Computed values

Within PET-OMat-S (machine-learned potential), GaRh$_{2}$Fe in P4/mmm, no. 123 is found to have a lowest q = 0 optical phonon frequency ν$_{opt}$ (minus sign if imaginary) of 126.2 cm-1. Within r2SCAN+D3(BJ), C$_{22}$H$_{8}$NiO$_{6}$S$_{12}$ in P2$_{1}$/c, no. 14 (under 1.5 GPa pressure) is found to have a unit-cell parameter a of 8.434 Å, a cell length b of 21.27 Å, a c-axis lattice parameter of 7.120 Å, a crystallographic density D$_{x}$ of 2.123 g/cc, an average nearest-neighbor distance of 1.341 Å and a distance from carbon to the closest atom in its first coordination shell of 1.079 Å. In the lab, C22H8NiO6S12 (P21/c) shows a = 8.634, b = 21.586, c = 7.596 Å (X-ray diffraction, on the paper's own axes). Within DD-RSH-CAM, Ba2GaSbO6 in Fm-3m is found to have a calculated energy band gap of 3.07 eV. PdRhLaSbAs in P4/nmm, no. 129 was studied in PET-OMat-S (machine-learned potential), where its atomic volume equals 21.0 Å³ per atom. MgUSr$_{2}$O$_{6}$ in Fm$\bar{3}$m, no. 225 was studied in PBEsol (remark: without LO-TO splitting), where its maximum zone-center phonon frequency (no LO-TO splitting) equals 797 cm-1. Within SevenNet-0 (machine-learned potential), Ni$_{4}$Co$_{5}$Pt in P3m1, no. 156 is found to have a K$_{0}$ of 205 GPa. Li$_{3}$Ni$_{2}$Au$_{4}$ in C2/m, no. 12 was studied in r2SCAN (remark: doubtful: it includes the strain energy of another functional's geometry), where its formation energy equals -0.22 eV atom⁻¹. Within SevenNet-l3i5 (machine-learned potential), Mn$_{2}$BeMgTe$_{4}$ in Cm, no. 8 (+3% strain applied along the [010] axis) (remark: doubtful) is found to have a strain energy of 3.015 meV atom⁻¹ and a uniaxial tensile stress (negative in compression) of 1.058 GPa. 1T-VS$_{2}$ in P$\bar{3}$m1, no. 164 was studied in r2SCAN+D3(BJ), where its unit-cell parameter a equals 3.177 Å, its c-axis lattice parameter equals 5.778 Å, its crystallographic density D$_{x}$ equals 3.784 g/cc, its average nearest-neighbor distance equals 2.335 Å, its distance from vanadium to the closest atom in its first coordination shell equals 2.335 Å and its longest V–neighbour distance in the first coordination sphere equals 2.335 Å. Measurements on it find a = 3.23 Å. Within LDA, Pb$_{4}$K$_{4}$As$_{2}$SbP in Cm, no. 8 (remark: doubtful: it includes the strain energy of another functional's geometry) is found to have a formation energy of -0.31 eV atom⁻¹. Pt2Al3 in P63/mmc (at 9 GPa) was studied in PBEsol, where its near-Fermi-level density of states (DOS, window half-width ≈ 0.2 eV) equals 0.385 states/eV per atom. Within PBEsol, thortveitite-type Sc$_{2}$Ge$_{2}$O$_{7}$ is found to have a formation energy of -2.64 eV atom⁻¹. Within r2SCAN, Sn$_{5}$GeSi$_{4}$ in Cm, no. 8 is found to have a unit-cell parameter a of 14.09 Å, a cell length b of 4.256 Å, a c-axis lattice parameter of 10.45 Å, a crystallographic density D$_{x}$ of 4.734 g/cc, an average nearest-neighbor distance of 2.554 Å and an interaxial angle β in the conventional cell of 119.4 °. Within PBEsol+SOC, Heusler AlCo$_{2}$Nb in Fm$\bar{3}$m, no. 225 (under 4 GPa pressure) (remark: doubtful: the smearing may have much effect on the result) is found to have a magnetization M of 0.49 μB/atom. As measured, AlCo2Nb (Fm-3m) at ambient pressure has a saturation moment per atom of 0.3375 μB. Within PBEsol, Al$_{5}$SiS$_{4}$ in I4/m, no. 87 is found to have an atomic volume of 16.8 Å³ per atom. Within EAM (force field), Co4Ni3Pt in P2/m (remark: without LO-TO splitting) is found to have a maximum zone-center phonon frequency (no LO-TO splitting) of 307 cm-1. Within HSE06, CrPd5Te in P4/mmm (at 8 GPa) is found to have a highest spin magnetic moment among all atomic sites of 3.786 μ_B. CuRu$_{5}$W$_{2}$ in Amm2, no. 38 was studied in MACE-MPA-0 (machine-learned potential), where its K$_{0}$ equals 324 GPa. Within BEEF-vdW, CoRh$_{2}$ in C2/m, no. 12 is found to have an atomic volume of 13.4 Å³ per atom. Within HSE06, H$_{4}$MnAs$_{3}$NS$_{6}$ in R3, no. 146 (+2.25% equibiaxial strain in (0001)) is found to have a magnetization M of 0.33 μB/atom. Within r2SCAN, Sc$_{4}$PSeS$_{2}$ in Cmmm, no. 65 is found to have a crystallographic density D$_{x}$ of 3.911 g/cc and an average nearest-neighbor distance of 2.603 Å. Within r2SCAN, In$_{2}$Sr$_{6}$O in Fm$\bar{3}$m, no. 225 (+0.5% strain applied along the [111] axis) is found to have a near-Fermi-level density of states (DOS, window half-width ≈ 0.2 eV) of 1.125 states/eV per atom, a strain energy of 0.138 meV atom⁻¹ and a uniaxial tensile stress (negative in compression) of 0.270 GPa. VPbO$_{3}$ in P4/mmm, no. 123 was studied in PBEsol+DMFT, where its long-time d-shell moment in the paramagnet (maximum over sites) equals 0.428 μ_B, its max. d-shell μ$_{inst}$ equals 1.587 μ_B and its quasiparticle mass enhancement equals 1.650. Within PBEsol+SOC, RuNbO$_{4}$ in Cmmm, no. 65 is found to have a near-Fermi-level density of states (DOS, window half-width ≈ 0.2 eV) of 0.677 states/eV per atom. Within optB88-vdW, Nb2SSeTe2 in P3m1 (P3m1 site ordering, fraction of unlike pairs = 10%) is found to have a calculated energy band gap of 0.00 eV. Within SevenNet-l3i5 (machine-learned potential), Al$_{12}$WTa$_{3}$ in Immm, no. 71 is found to have an atomic volume of 15.7 Å³ per atom. Within HSE06+D3(BJ), C$_{14}$H$_{10}$P$_{2}$ in P2$_{1}$/c, no. 14 is found to have a calculated lowest direct bandgap of 2.954 eV. Within HSE06, Al$_{2}$Ag$_{2}$S$_{3}$Te in C2, no. 5 is found to have an atomic volume of 23.5 Å³ per atom. FeCo$_{2}$Si in P4/mmm, no. 123 was studied in RPA@PBEsol (remark: doubtful: it includes the strain energy of another functional's geometry), where its configurational energy (Fm$\bar{3}$m ordering taken as zero) equals 117.8 meV atom⁻¹. Within r2SCAN, URuGa in P-62m (+1.5% uniaxial strain along [0001]) is found to have a near-Fermi-level density of states (DOS, window half-width ≈ 0.2 eV) of 1.076 states/eV per atom, a spin polarization near the Fermi level of 33.67 % and a highest spin magnetic moment among all atomic sites of 1.992 μ_B. Within PBEsol, SrAl2O4 in Ama2 is found to have an atomic volume of 13.8 Å³ per atom. Measurements on SrAl2O4 (P21) find a volume of 13.71 Å³/atom (diffraction). Within TM, BaCo2Ge in P63/mmc (at 3 GPa) (remark: doubtful) is found to have a magnetization M of 0.67 μB/atom.